According to r²SCAN+DMFT at 600 K, paramagnetic, CuCd(SeO3)2 (P21/c, #14) (r²SCAN-relaxed geometry) has a computed VBM–CBM gap of 3.90 eV. According to DFT (r2SCAN), olivine Tm2ZnS4 (remark: 4f levels left out) has a computed VBM–CBM gap of 2.78 eV. In experiments on Tm2ZnS4 (Pnma), the band gap is 3.6 eV (olivine type). At the hybrid DFT (HSE06) level, Mn4Nb2O9 (P-3c1, #165) (r2SCAN-D4 optimized structure) (remark: on the structure from r²SCAN+D4, of the electrons alone, at long wavelengths) shows an index of refraction (n) of 2.18 and a double refraction of 0.0800. At the HSEsol level, Na3WO4Cl (P4/nmm) shows a lattice parameter a of 7.444 Å and a c of 5.296 Å. Experimentally, it has a = 7.518, c = 5.36 Å (293 K, diffraction). At the DFT (r2SCAN) level, Ba4B11O20F (Cmc21) shows a V/N of 12.2 Å^3/atom. In the lab, it shows a volume of 12.04 Å³/atom (296 K, diffraction). According to r²SCAN+D3, monazite EuPO4 has a spin magnetic moment of Eu of 6.00 μ_B. At the revPBE+D3 level, C14 Laves phase TaFe2 shows a V/N of 12.4 Å^3/atom. At the vdW-DF2 level, beta-Na2S2 (P63/mmc, #194) shows a computed smallest direct gap of 1.02 eV.